First-principles data

Pt [Fm-3m], +3% biaxial strain in the (001) plane
functional: DFT-PBE
electronic DOS in a window of about ±0.2 eV centered on the Fermi energy: 1.842 states/eV per atom
average v_F: 4.025 10⁵ m/s
direction-averaged Drude plasma frequency: 8.454 eV
ab-plane unscreened plasma frequency: 8.424 eV
c-axis Drude plasma frequency: 8.512 eV
ρ_0λ averaged over transport directions: 3.741 10⁻¹⁶ Ω m²
measured: unstrained Pt (Fm-3m): plasma energy 5.15 eV (Drude fit by eye to infrared optical constants), plasma energy 5.1 eV

D022 titanium trialuminide, uniaxial strain ∥ [001]: -0.8%
functional: EAM (force field)
remark: doubtful: it relaxed to a cell whose proportions differ from the given one's by over 8%
E(ε) − E(0): 0.268 meV atom⁻¹
uniaxial stress (tension positive): -0.640 GPa

Mo3Ag [No. 221]
functional: DFT-PBEsol
remark: without LO-TO splitting
highest-frequency Γ mode without LO–TO splitting: 237 cm⁻¹

antifluorite diberyllium carbide, (001) biaxial strain, ε_∥ = +3%, ε_⊥ = 0
functional: PET-OMat-S (machine-learned potential)
E(ε) − E(0): 20.76 meV atom⁻¹
average in-plane normal stress (+ tensile, − compressive): 15.02 GPa

MoPt [Pmma], +2.25% biaxial strain in the (010) plane, other dimensions held
functional: DFT-PBEsol
λ_e-ph: 0.564
average distance an electron travels between collisions at 300 K: 4.851 nm

B2 MgAg [No. 221], +2.4% (110) biaxial strain
functional: DFT-PBEsol
density: 6.008 g/cm³
⟨d_NN⟩: 2.836 Å
shortest Mg nearest-neighbour distance: 2.836 Å
maximum first-shell bond length around magnesium: 2.912 Å
lattice strain Δd/d_0 of the (110) planes: -1.654 %
measured: unstrained MgAg (Pm-3m): density 6.042 g/cm³ (single crystal, 298 K)

YScP2O8 [No. 119]
functional: DFT-HSE06
calculated bandgap: 6.4 eV

ordered Mg0.5Zn0.5O [No. 123], -1.2% (001) biaxial strain
functional: MS2
E(ε) − E(0): 2.592 meV atom⁻¹
average in-plane normal stress (+ tensile, − compressive): -4.000 GPa

Zn2HgSSe2 [I-4m2]
functional: DFT-PBEsol
density: 6.197 g/cm³
⟨d_NN⟩: 2.433 Å
a: 4.016 Å
cell parameter along the c axis: 17.32 Å
average distance from the Zn site to its 4 nearest neighbors: 2.401 Å

TiNbCN [No. 109]
functional: DFT-PBEsol
electronic DOS in a window of about ±0.2 eV centered on the Fermi energy: 0.343 states/eV per atom
G_Hill: 204.0 GPa
Young's modulus (Voigt–Reuss–Hill average): 499.4 GPa
C11: 678.0 GPa
C12: 128.3 GPa
C13: 122.7 GPa
measured: TiNbCN (alloy, Fm-3m): Young's modulus 460 GPa (sound velocity)

rutile iridium(IV) oxide, +2.4% (001) biaxial strain
functional: DFT-PBEsol
ab-plane electron-phonon resistivity at 300 K: 8.137 μΩ-cm
ρ_c (phonon-limited, 300 K): 14.27 μΩ-cm
λ_e-ph: 0.168
average distance an electron travels between collisions at 300 K: 13.92 nm
measured: unstrained IrO2 (rutile, P42/mnm): resistivity 28 μΩ cm (single crystal, in the basal plane, 300 K, resistivity), resistivity 49 μΩ cm (single crystal, along c, 300 K, resistivity)

HfNbC2 [No. 141]
functional: DFT-PBEsol
electronic DOS in a window of about ±0.2 eV centered on the Fermi energy: 0.271 states/eV per atom
G_Hill: 210.1 GPa
Young's modulus (Voigt–Reuss–Hill average): 506.3 GPa
C11: 642.2 GPa
C12: 106.3 GPa
C13: 112.0 GPa